First-principles data

Crystal	Space group	Case	Method	Remark	B0 [GPa]	experiment
Si3Sn	P-4m2	-	PBEsol	-	70	-
Mo7N8W	P3m1	-	PBEsol	-	370	-
antifluorite Mg2Sn	Fm-3m	-	CHGNet 0.3.0 (machine-learned potential)	-	38	bulk modulus 41.3 GPa (Voigt average from measured stiffnesses)
AlCuTi2	Pmmm	-	MACE-MPA-0 (machine-learned potential)	-	116	-
Cd6Se5Te	R3	-	bond-order (force field)	-	41	-
trigonal Se	P3_121	-	optB88-vdW	doubtful: it relaxed to a cell whose proportions differ from the given one's by over 8%	24	bulk modulus 14.9 GPa (single crystal, high-pressure single-crystal X-ray diffraction)
EuO2SV	P4/mmm	-	MACE-MPA-0 (machine-learned potential)	-	112	-
CdHg2Se3	Cm	-	Stillinger-Weber (force field)	-	52	-
Ta2S5	Pbam	-	MACE-MPA-0 (machine-learned potential)	-	24	-
Cs2F6GaNa	Fm-3m	-	PBE	-	35	-
C2NbTa	P-6	-	PET-MAD-S 1.6 (machine-learned potential)	-	264	-
cubic perovskite PbMoO3	Pm-3m	-	PBEsol	-	208	-
SnTe	Pnma	-	rVV10	-	24	SnTe (NaCl type, Fm-3m): bulk modulus 42 GPa (mean cation polyhedral modulus, equals crystal's by symmetry)
Ga3In2N5	R3m	-	SevenNet-l3i5 (machine-learned potential)	-	149	-
CoPd2Si6	I4/mmm	-	PET-OMat-S (machine-learned potential)	-	129	-
Ba4SSe3	Pm-3m	-	LAK	-	41	-
IrNiSi2	Pmn2_1	-	PET-OMat-S (machine-learned potential)	-	186	-
Au3Mn2Ni3	P-4m2	-	MACE-MPA-0 (machine-learned potential)	-	148	-
rock salt BaSe	-	at 0.5 GPa	r²SCAN	-	41	BaSe (NaCl type, Fm-3m) at ambient pressure: bulk modulus 36 GPa (mean cation polyhedral modulus, equals crystal's by symmetry)
MgNaSb	P4/nmm	-	PBEsol+D3(BJ)-ATM	-	32	-
Ba3O9SnTi2	Amm2	-	rigid-ion Morse (force field)	doubtful	159	-
SnGeSi14	P-42m	-	PET-OMat-S (machine-learned potential)	-	81	-
WZ AsGa	-	-	PBEsol	-	69	AsGa (F-43m): bulk modulus 75.5 GPa
galena (PbS)	Fm-3m	-	r2SCAN+rVV10	-	63	bulk modulus 62.8 GPa (rocksalt (B1))